Calculated properties

- cuprite red copper oxide, [110], [001] shear strain component = +3%: LDA calculated band gap 0.62 eV; vs measured: unstrained Cu2O (cuprite, Pn-3m): band gap 2.17 eV (single crystal, 1.2 K, optical absorption)
- CaTi$_{2}$O$_{5}$ (space group Pmmn): WC calculated band gap 2.97 eV
- D022 VNi$_{3}$, ε_[001] = +1.6%, uniaxial: WC calculated band gap 0.00 eV
- ordered Mg$_{0.75}$Cd$_{0.25}$O (space group Cmmm): HSE06 calculated band gap 3.99 eV
- NbCdI$_{4}$ (space group C2/m): HSE06+D3(BJ) calculated band gap 0.00 eV
- Mg$_{3}$Zn$_{3}$SnO$_{8}$ (space group C2/m), using the Mg$_{3}$Zn$_{3}$GeO$_{8}$ cell parameters: HSE06 calculated band gap 3.84 eV
- Sn$_{3}$Ge$_{3}$Se$_{2}$Te$_{4}$ (space group Cm), P = 6 GPa: rVV10 calculated band gap 0.17 eV
- MgCd$_{2}$Se$_{3}$ (space group Cmc2$_{1}$), biaxially strained by +2% in the (001) plane, cell otherwise fixed: PBEsol calculated band gap 1.09 eV